Simulation summary

AlB2N3 (space group Cmc21) by HSE06@PBE → calculated min. direct gap 6.119 eV
PtAu7 (space group Fm-3m) by r²SCAN → D(E) averaged from about 0.2 eV below to about 0.2 eV above EF 0.265 states/eV per atom
GeSiC2 (space group P-6m2), ε_biax = +1.5% in the (0001) plane by DFT-LDA → strain energy 13.31 meV atom⁻¹, half-trace of the in-plane stress tensor (compression negative) 9.690 GPa
CaIn (space group Pm-3m), +2% uniaxial deformation along [111] by PBEsol+D3 → D(E) averaged from about 0.2 eV below to about 0.2 eV above EF 0.497 states/eV per atom, mean Fermi velocity ⟨vF⟩ 8.795 10⁵ m/s
GeHfO4 (space group P21/m), +3% uniaxial deformation along [100] by GGA-PBE → electron effective mass 0.72 m₀
aluminium (Al) (space group Fm-3m) by r²SCAN → volume per atom 15.9 A^3/atom [experiment: volume = 16.60 Å³/atom (diffraction)]
CdZn3S2Te2 (space group Cmm2), +0.5% uniaxial deformation along [001] by Stillinger-Weber (force field) → strain energy 0.115 meV atom⁻¹, uniaxial stress (tension positive) 0.292 GPa
MnWSb2 (space group P-3m1) by PET-OMat-S (machine-learned potential) → c11 71.21 GPa, c12 83.67 GPa, c13 72.79 GPa, c33 125.8 GPa, c44 70.37 GPa